Simulation summary

With DFT (PBEsol), we obtain for Ta₂WVC₄ (Amm2) (remark: without LO-TO splitting) a highest optical phonon frequency at Γ of 718 cm-1.

With SG4, we obtain for CaYPt2 (P4/mmm) a volume of 20.6 Å^3/atom.

Calculations on TaCuAl₂ (P4/mmm) with DFT-LDA yield a volume of 14.2 Å^3/atom.

With DFT (PBEsol), we obtain for K₂AlF₅ (P4/mmm) a static εr of 6.1.

With MACE-MPA-0 (machine-learned potential), we obtain for Ba₂LaNbO₆ (R3̄) (biaxially strained by -0.8% in the (0001) plane) a volume of 16.6 Å^3/atom. As measured, unstrained Ba2LaNbO6 (C2/m) has a volume of 15.61 Å³/atom (300 K, diffraction).

Calculations on Mg₄SSe₂Te (P4̄m2) (ε_[110] = +0.8%, uniaxial) with DFT (r2SCAN) yield an a of 4.281 Å, a c of 11.80 Å, a density ρ of 3.184 g/cm^3, a mean nearest-neighbour (NN) spacing of 2.570 Å, a shortest center-to-vertex distance in the Se coordination polyhedron of 2.580 Å and a maximum distance from Se to its first-shell neighbors of 2.590 Å.

With PET-OMAD-S (machine-learned potential), we obtain for BaAg2Se2 (P-3m1) an E_form of -0.85 eV per atom.

With LDA+U, we obtain for CaMn₂O₈ (P3̄m1) (remark: without LO-TO splitting) a highest optical phonon frequency at Γ of 1019 cm-1.

With SOGGA, we obtain for MgCdO₂ (R3m) (external pressure of 4 GPa) a lowest q = 0 optical phonon frequency ν_opt (minus sign if imaginary) of 71.09 cm-1.

Calculations on Rb₅CuSb₂ (R3̄m) with PET-OMat-S+D3(BJ) (machine-learned potential) yield a bulk elastic modulus of 15 GPa.

Calculations on MoSSe (Cm) (biaxially strained by +0.75% in the (100) plane) with rVV10 yield a lowest q = 0 optical phonon frequency ν_opt (minus sign if imaginary) of 113.7 cm-1.

Calculations on Sn₂HgZn₃Te₆ (P3m1) with DFT (r2SCAN) yield a volume of 34.3 Å^3/atom.